{"formula": "Cr2TeO6", "sg": "P42/mnm", "case": "(001) surface, 9.1 Å film", "xc": "r2SCAN+rVV10", "highest spin moment of any atom [μ_B]": 2.543}
{"formula": "Na2MgAlF7", "sg": "Imma", "case": "neutral F vacancy (next to 1 Al and 1 Mg), 44-atom cell", "xc": "optB88-vdW", "remark": "doubtful: differences from other cells or methods may come from unequal k-meshes, smearings or other settings", "highest spin moment of any atom [μ_B]": 0.356}
{"formula": "double perovskite MgNd2TiO6", "case": "(010)-oriented surface, thickness t = 5.6 Å", "xc": "GGA-PBEsol", "highest spin moment of any atom [μ_B]": 2.848}
{"formula": "MnFe2Ni", "sg": "P-6m2", "case": "(11-20)-oriented surface, thickness t = 3.7 Å", "xc": "GGA-PBEsol", "remark": "doubtful: the cells may differ in a second way, such as a distortion that only some of them made, so their differences needn't come from the stated change", "highest spin moment of any atom [μ_B]": 3.446}
{"formula": "SrNiF4", "sg": "Cmc21", "xc": "LDA", "remark": "not the ground state", "highest spin moment of any atom [μ_B]": 1.671}
{"formula": "Cs2NaCrF6", "sg": "Fm-3m", "case": "(110)-oriented surface, thickness t = 12.2 Å", "xc": "LDA+U", "highest spin moment of any atom [μ_B]": 2.822}
{"formula": "PbCuF4", "sg": "C2/m", "case": "(010)-oriented surface, thickness t = 5.7 Å", "xc": "GGA-PBEsol", "highest spin moment of any atom [μ_B]": 0.684}
{"formula": "MnCr2O8", "sg": "P-3", "case": "free-standing 2D crystal, 1 layer thick", "xc": "HSE06", "highest spin moment of any atom [μ_B]": 2.674}
{"formula": "potassium manganese chloride", "sg": "I4/mcm", "xc": "mBEEF", "highest spin moment of any atom [μ_B]": 4.540, "experiment": "KMnCl3 (β, Pnma): ordered moment 3.78 μB (for Mn, spiral magnetic structure)"}
{"formula": "TiMnPtAl", "sg": "F-43m", "case": "(110)-oriented surface, thickness t = 4.2 Å", "xc": "GGA-PBEsol", "remark": "doubtful", "highest spin moment of any atom [μ_B]": 2.772}
{"formula": "RbFeS2O8", "sg": "P-3", "xc": "OFR2", "remark": "not the ground state", "highest spin moment of any atom [μ_B]": 4.054}
{"formula": "Cu4O3", "sg": "I41/amd", "xc": "HSE12", "highest spin moment of any atom [μ_B]": 0.758, "experiment": "ordered moment 0.46 μB (single crystal, for Cu, single-crystal neutron diffraction)"}